Crystal & Symmetry & System & Functional & Remark & Result & measured \\
\hline
I9 Ni2 Pt1 & P3 & - & MACE-MPA-0 (machine-learned potential) & - & highest Γ-point phonon frequency of the simulation cell 148.7 cm⁻¹ & - \\
Sn1 Ta8 & I4/mmm & (110) slab, 20.8 Å film & DFT-PBEsol & - & surface energy σ 3.05 J m⁻² & - \\
Ba8Pd3Cu & R-3m & Li substituting for Pd, 1 in 6 & DFT-PBEsol & - & density of states within about 0.4 eV of the Fermi energy 0.852 states/eV per atom & - \\
strontium titanate & R$\bar{3}$ & (11$\bar{2}$0) slab, 10.7 Å film & DFT-HSE06 & - & mean nearest-neighbor separation 1.973 angstrom; film thickness measured between the outermost atomic centers 10.07 angstrom; shortest interatomic contact 1.778 angstrom & - \\
Ni5 Pd1 Te8 & F$\bar{4}$3m & - & mBEEF & doubtful: it includes the strain energy of another functional's geometry & E$_f$ -0.31 eV per atom & - \\
BaCd2 & Imma & Rb substituting for Ba, 1 in 8 & vdW-DF-cx & doubtful: it includes the strain energy of another functional's geometry & ΔE$_{sub}$ 1.10 eV & - \\
barium calcium tungstate & Fm$\bar{3}$m & - & DFT-HSE06 & - & a 8.395 angstrom; ρ$_{calc}$ 6.674 g/cm³; mean nearest-neighbor separation 2.164 angstrom; shortest interatomic contact 1.915 angstrom & a = 8.388 Å \\
Al7 Cu5 Zr1 & C2 & neutral aluminum antisite on the copper site (next to 6 Al and 4 Cu), 26-atom cell, from the pure elements & DFT-PBEsol & - & ΔE$_f$ 0.69 eV & - \\
Pt1 Si3 Y2 & P6/mmm & - & DFT-r2SCAN & - & a 8.100 angstrom; unit-cell edge length c 4.114 angstrom & - \\
ordered Hf$_{0.25}$Zr$_{0.75}$Se$_{0.25}$Te$_{1.75}$ & Pm & arsenic incorporated on the tellurium sublattice (site 5 of 7), 1 in 14 & rVV10 & - & density of states within about 0.4 eV of the Fermi energy 0.299 states/eV per atom & - \\
Ru4Zn23In & Cmmm & - & DFT-r2SCAN & - & density of states within about 0.4 eV of the Fermi energy 0.349 states/eV per atom & - \\
Co1 Cu1 In2 & P6/mmm & neutral copper antisite on the indium site (next to 6 Co), 36-atom cell, from the pure elements & SevenNet-l3i5 (machine-learned potential) & - & ΔE$_f$ 1.87 eV & - \\
Mg3TiRh4 & P4/mmm & Pd substituting for Rh, 1 in 16 & DFT (LDA) & - & density of states within about 0.4 eV of the Fermi energy 0.387 states/eV per atom & - \\
Ba1 Cu1 Sr2 & R$\bar{3}$m & (11$\bar{2}$0) slab, 10.9 Å film & r²SCAN+SOC & doubtful: it includes the strain energy of another functional's geometry & surface energy σ 0.47 J m⁻² & - \\
ilmenite zinc metastannate & - & (11$\bar{2}$0) slab, 8.0 Å film & DFT (LDA) & - & theoretical E$_{gap}$ 1.38 eV & bulk ZnSnO3 (R-3): optical gap = 3.7 eV (at an unstated temperature, by optical absorption) \\
Bi2 Hf1 Sb1 & Cmc2$_1$ & - & OFR2 & - & density of states within about 0.4 eV of the Fermi energy 0.501 states/eV per atom & - \\